Calculated properties

Calculations on chalcopyrite copper indium disulfide in I-42d with evGW0@r²SCAN yield a calculated Eg of 0.5 eV. Experimentally, it has a band gap of 1.55 eV (bulk). With DFT (PBEsol), we obtain for orthorhombic ZnCd3Se2Te2 in Cmm2 a ΔEf of -0.5 eV per atom. With r2SCAN meta-GGA, we obtain for orthorhombic YAl2B2N5 in Imm2 a min. optical phonon freq. at Γ (imag. as negative) of -157.3 cm⁻¹. With PET-OMat-S+D3(BJ) (machine-learned potential), we obtain for monoclinic HfZrPtSe3STe2 in Cm a ΔEf of -0.9 eV per atom. Calculations on orthorhombic Ti5Mo3 in Pmm2 with HSE06 hybrid DFT yield a DOS near EF (about ±0.2 eV) of 0.927 states/eV per atom. With DFT (PBEsol), we obtain for tetragonal NbAu2 in I4/mmm a min. optical phonon freq. at Γ (imag. as negative) of 82.73 cm⁻¹. With N12-SX, we obtain for MgZn4Te5 in I-4m2 a calculated Eg of 2.4 eV. With PET-OMAD-S+D3(BJ) (machine-learned potential), we obtain for triclinic CH2N4 in P1 (remark: without LO-TO splitting) a highest Γ-point phonon frequency of 3156 cm⁻¹. Calculations on cubic Rb2SBr6 in Fm-3m with r2SCAN meta-GGA (remark: doubtful) yield a directionally averaged hole effective mass (harmonic mean) of 1.107 m0. Calculations on cubic MgPb3O4 in P-43m with SCAN (remark: doubtful: it includes the strain energy of another functional's geometry) yield a ΔEf of -1.4 eV per atom. Calculations on Pt3Al in I4/mcm with optB86b-vdW yield a calculated Eg of 0.0 eV. With r2SCAN meta-GGA, we obtain for FeSi in P6/mmm (on the lattice of FeGe) a min. optical phonon freq. at Γ (imag. as negative) of 169.6 cm⁻¹. Calculations on ZrHfN2 in P-6m2 with DFT (PBEsol) yield a ΔEf of -1.9 eV per atom. Calculations on monoclinic CaMnS2O8 in C2/m with r²SCAN0 yield a magnetization M of 0.4 μ_B/atom. Calculations on trigonal SrGdAu2Ga2 in P-3m1 with v2-sregTM yield a magnetization M of 1.2 μ_B/atom. Calculations on tetragonal CuO (copper monoxide) in P42/mmc (-0.8% uniaxial strain along [100]) with HSE06 hybrid DFT yield an atomic volume of 11 Å3/atom. In the lab, unstrained CuO (C2/c) shows a volume of 10.11 Å³/atom (diffraction).